First-principles data

Q: What does r2SCAN give for Al4Sb3As [P-43m]?
A: The bulk modulus is 60 GPa.

Task: estimate the EAM (force field) result for intermetallic TiW4 [C2/m, #12].
Answer: bulk modulus 240 GPa

Q: What does PET-OMat-S (machine-learned potential) give for B3P2N [Cmc2_1, #36]?
A: The bulk modulus is 198 GPa.

Task: estimate the Stillinger-Weber (force field) result for Cd2Zn3Se4Te [Imm2, #44].
Answer: bulk modulus 61 GPa

Task: estimate the SevenNet-l3i5+D3(BJ) (machine-learned potential) result for YTaBr7Cl [P1].
Answer: bulk modulus 12 GPa

Task: estimate the PBE result for In5P4As [I-4m2, #119].
Answer: bulk modulus 57 GPa

Task: estimate the PET-MAD-S 1.6 (machine-learned potential) result for SrPb2Al3Ge3H3 [R3, #146].
Answer: bulk modulus 39 GPa

Q: What does MACE-MPA-0 (machine-learned potential) give for PtNi3Al4 [Cmmm]?
A: The bulk modulus is 178 GPa.

Q: What does GFN1-xTB (tight binding) give for GaAl4AsP4 [I-4, #82]?
A: The bulk modulus is 69 GPa.

Q: What does GFN1-xTB (tight binding) give for Sn2Ge7Si3 [P3m1, #156]?
A: The bulk modulus is 68 GPa.

Q: What does PBE give for Ta3NbC4 [Pm-3m]?
A: The bulk modulus is 320 GPa.

Q: What does SevenNet-l3i5+D3(BJ) (machine-learned potential) give for chalcopyrite AgInTe2?
A: The bulk modulus is 39 GPa.
As measured, it has a bulk modulus of 34.01 GPa (powder).

Task: estimate the r2SCAN+D3(BJ) result for Si2CSn [I-42d, #122].
Answer: bulk modulus 119 GPa

Q: What does PET-OMat-S (machine-learned potential) give for intermetallic Mn4Pt5Ni7 [Cmm2, #35]?
A: The bulk modulus is 167 GPa.

Task: estimate the r2SCAN result for In2AlGaP3As [Cm, #8].
Answer: bulk modulus 75 GPa

Task: estimate the PET-OMat-S (machine-learned potential) result for Ta4CP3 [Pm-3m, #221].
Answer: bulk modulus 188 GPa

Task: estimate the MACE-MPA-0 (machine-learned potential) result for CdIrO3 [Cmcm].
Answer: bulk modulus 142 GPa

Q: What does PBE give for antifluorite K2S?
A: The bulk modulus is 18 GPa.

Q: What does PBEsol give for the aluminum indium phosphide AlInP2 [P-4m2, #115]?
A: The bulk modulus is 77 GPa.

Task: estimate the PET-OMat-S (machine-learned potential) result for the hafnium titanium niobium nitride HfTi2NbN4 [C2/m, #12].
Answer: bulk modulus 263 GPa

Q: What does PBE give for intermetallic Ru2PtNi [P4mm, #99]?
A: The bulk modulus is 257 GPa.

Task: estimate the PET-OMAD-S (machine-learned potential) result for zinc-blende GaAs [F-43m, #216].
Answer: bulk modulus 64 GPa
As measured, it has a bulk modulus of 74.8 GPa.

Q: What does PET-OMAD-S (machine-learned potential) give for Sn4S6TeSe [R3m, #160]?
A: The bulk modulus is 37 GPa.

Task: estimate the PBE result for Sn2SiGe3 [P3m1, #156].
Answer: bulk modulus 53 GPa